Calculations on Ca_Sr[0] in Sr₂CaMoN₄ (strontium calcium molybdenum nitride) (Pmn2₁, No. 31) (cell size N_atoms = 32) with DD-PBE0 yield a computed maximum bandgap in the neighbourhood of the Fermi energy of 3.603 eV and a computed HOMO-LUMO energy gap ΔE_HL of 3.603 eV.
Calculations on 3R-AlAgO₂ with MN12-L yield a computed maximum bandgap in the neighbourhood of the Fermi energy of 1.746 eV and a computed HOMO-LUMO energy gap ΔE_HL of 1.746 eV. When AlAgO2 (R-3m) is measured, the band gap is 3.2 eV (3-layer polytype, powder, diffuse reflectance).
With PBEsol, we obtain for Au_Be (site 1 of 3) in Zn₃Be₃SeTe₅ (P3m1, No. 156) (site fraction 1/9) a computed maximum bandgap in the neighbourhood of the Fermi energy of 0.938 eV and a computed HOMO-LUMO energy gap ΔE_HL of 0.000 eV.
With HSE06, we obtain for Sn_P (site 3 of 5) in Al₅GaP₅As (Pm, No. 6) (site fraction 1/10) a computed maximum bandgap in the neighbourhood of the Fermi energy of 0.459 eV and a computed HOMO-LUMO energy gap ΔE_HL of 0.000 eV.
Calculations on Ti_Ca in K2NiF4-type Ca₂SiO₄ (site fraction 1/10) with HSE06 yield a computed maximum bandgap in the neighbourhood of the Fermi energy of 2.926 eV, a computed HOMO-LUMO energy gap ΔE_HL of 2.764 eV, a total magnetization of the cell of 2 μB and a maximum local spin moment of 1.660 μB.
With r2SCAN, we obtain for Al₂O₃ (aluminum oxide) (Pm, No. 6) a computed maximum bandgap in the neighbourhood of the Fermi energy of 5.212 eV and a computed HOMO-LUMO energy gap ΔE_HL of 5.212 eV. In experiments on Al2O3 (α (corundum), R-3c), the band gap is 9.0 eV (approximate value).
With HSE06, we obtain for Te_Ge[0] (site 2 of 4) in Sn₄Ge₄SeTe₇ (P1, No. 1) (cell size N_atoms = 32) a computed maximum bandgap in the neighbourhood of the Fermi energy of 0.345 eV and a computed HOMO-LUMO energy gap ΔE_HL of 0.345 eV.
Calculations on V_As[0] in BaGeAs₂O₈ (C2/m, No. 12) (cell size N_atoms = 36) with HSE06 yield a computed maximum bandgap in the neighbourhood of the Fermi energy of 3.026 eV, a computed HOMO-LUMO energy gap ΔE_HL of 3.026 eV, a total magnetization of the cell of 1 μB and a maximum local spin moment of 0.744 μB.
With HSE06, we obtain for Sn₅Ge₃Si₆ (P1, No. 1) a computed maximum bandgap in the neighbourhood of the Fermi energy of 0.600 eV and a computed HOMO-LUMO energy gap ΔE_HL of 0.600 eV.
Calculations on Ga_In in K₂TlInO₄ (potassium thallium indium oxide) (P2/m, No. 10) (site fraction 1/4) with PBE0 yield a computed maximum bandgap in the neighbourhood of the Fermi energy of 3.302 eV and a computed HOMO-LUMO energy gap ΔE_HL of 3.302 eV.
Calculations on Ru_Al[0] (site 2 of 2) in Ba₂RuAlO₆ (barium ruthenium aluminum oxide) (R3̄m, No. 166) (cell size N_atoms = 40) with HSE12s (remark: not the ground state; doubtful) yield a computed maximum bandgap in the neighbourhood of the Fermi energy of 1.077 eV.
With HSE06, we obtain for B_Al in chalcopyrite AlAgS₂ (I4̄2d, No. 122) (site fraction 1/10) a computed maximum bandgap in the neighbourhood of the Fermi energy of 3.156 eV and a computed HOMO-LUMO energy gap ΔE_HL of 3.156 eV. Experiment gives undoped AlAgS2 (chalcopyrite, I-42d) a band gap of 3.13 eV.
With MN15-L, we obtain for Zn_Li in TlLiSSe (I2₁2₁2₁, No. 24) (dopant: Zn, 25%) (remark: doubtful) a computed maximum bandgap in the neighbourhood of the Fermi energy of 0.722 eV.
With HISS, we obtain for GaInZnSe₃Te (P1, No. 1) a computed maximum bandgap in the neighbourhood of the Fermi energy of 2.278 eV and a computed HOMO-LUMO energy gap ΔE_HL of 2.278 eV.
With HSE06, we obtain for Al_Sb[0] (next to 1 Al and 3 Ga) in Al₃Ga₅As₆Sb₂ (Pm, No. 6) (cell size N_atoms = 32) a computed maximum bandgap in the neighbourhood of the Fermi energy of 0.514 eV and a computed HOMO-LUMO energy gap ΔE_HL of 0.000 eV.
With HSE06, we obtain for Co_Zn in chalcopyrite ZnSiAs₂ (site fraction 1/8) a computed maximum bandgap in the neighbourhood of the Fermi energy of 1.448 eV, a computed HOMO-LUMO energy gap ΔE_HL of 1.448 eV, a total magnetization of the cell of 3 μB and a maximum local spin moment of 2.427 μB. In the lab, undoped ZnSiAs2 (I-42d) shows a band gap of 1.7 eV.
Calculations on a neutral O vacancy (site 4 of 4) in NaMoO2 (P-1) (32-atom cell) with PBEsol yield a computed maximum bandgap in the neighbourhood of the Fermi energy of 0.496 eV and a computed HOMO-LUMO energy gap ΔE_HL of 0.496 eV.
Calculations on V_C[0] in LaRbSiC₄N₈ (I4̄, No. 82) (cell size N_atoms = 30) with optB86b-vdW (remark: doubtful) yield a computed maximum bandgap in the neighbourhood of the Fermi energy of 1.689 eV.
With r2SCANh, we obtain for As_S (site 3 of 3) in Gd₂S₃ (gadolinium sulfide) (Pnma, No. 62) (site fraction 1/24) a computed maximum bandgap in the neighbourhood of the Fermi energy of 0.853 eV, a computed HOMO-LUMO energy gap ΔE_HL of 0.853 eV, a total magnetization of the cell of 113 μB and a maximum local spin moment of 7.072 μB. As measured, undoped Gd2S3 (phase not stated) has a band gap of 2.55 eV.
Calculations on Cu_Cd (site 1 of 3) in MgCd₇O₈ (magnesium cadmium oxide) (P3m1, No. 156) (dopant: Cu, 14.3%) with HSE06 yield a computed maximum bandgap in the neighbourhood of the Fermi energy of 1.174 eV, a computed HOMO-LUMO energy gap ΔE_HL of 1.174 eV, a total magnetization of the cell of 1 μB and a maximum local spin moment of 0.779 μB.
With HSE06, we obtain for V_Br[0] (site 3 of 3) in Sr₄BiBr₅ (strontium bismuth bromide) (C2/m, No. 12) (cell size N_atoms = 30) a computed maximum bandgap in the neighbourhood of the Fermi energy of 0.730 eV, a computed HOMO-LUMO energy gap ΔE_HL of 0.730 eV, a total magnetization of the cell of 1 μB and a maximum local spin moment of 0.056 μB.
Calculations on GeSi₁₁ (R3, No. 146) with GW (G0W0 from HSE06) yield a computed maximum bandgap in the neighbourhood of the Fermi energy of 1.044 eV and a computed HOMO-LUMO energy gap ΔE_HL of 1.044 eV.
Calculations on SrY₂F₈ (strontium yttrium fluoride) (P4/mmm, No. 123) with HSE06 yield a computed maximum bandgap in the neighbourhood of the Fermi energy of 9.056 eV and a computed HOMO-LUMO energy gap ΔE_HL of 9.056 eV.
With HSE12, we obtain for VSbO₅ (C2/c, No. 15) a computed maximum bandgap in the neighbourhood of the Fermi energy of 3.993 eV and a computed HOMO-LUMO energy gap ΔE_HL of 3.993 eV.